With DFT (PBEsol), we obtain for Cr3PdN (space group Pm-3m) (remark: doubtful) a volume of 10.9 Å³/atom.
With AM05, we obtain for BaZnSe2 (space group P3m1) (P = 1 GPa) a volume of 32.2 Å³/atom.
With DFT (PBEsol), we obtain for Pd2AuNiGe2 (space group P-6m2) a volume of 14.7 Å³/atom.
Calculations on PbSnAs2 (space group R3m) with PET-OMAD-S+D3(BJ) (machine-learned potential) yield a volume of 31.5 Å³/atom.
Calculations on hexagonal trisodium bismuthide (space group P63/mmc) with PET-OMat-S (machine-learned potential) yield a volume of 31.9 Å³/atom.
Calculations on Pb2SnTiO6 (space group P4/mmm) with CHGNet 0.3.0 (machine-learned potential) yield a volume of 13.3 Å³/atom.
With MACE-MPA-0 (machine-learned potential), we obtain for face-centered cubic molybdenum a volume of 16.3 Å³/atom. As measured, Mo (Im-3m) has a volume of 15.57 Å³/atom (diffraction).
Calculations on TeMoO6 (space group P4/mmm) with DFT (PBEsol) (remark: doubtful) yield a volume of 13.6 Å³/atom.
Calculations on AgMnSi2O6 (space group C2/c) with PBE+U yield a volume of 11.7 Å³/atom.
With PBE+D3, we obtain for BaAgAs (space group P63/mmc) a volume of 27.4 Å³/atom. Measurements on it find a volume of 27.32 Å³/atom (diffraction).
Calculations on Pt3Ni5Si4 (space group P3m1) ((10-10) biaxial strain, ε = +2.25%) with PET-OMat-S (machine-learned potential) yield a volume of 13.1 Å³/atom.
With PBE+U, we obtain for RbAgCrO3 (space group Pnma) a volume of 15.9 Å³/atom.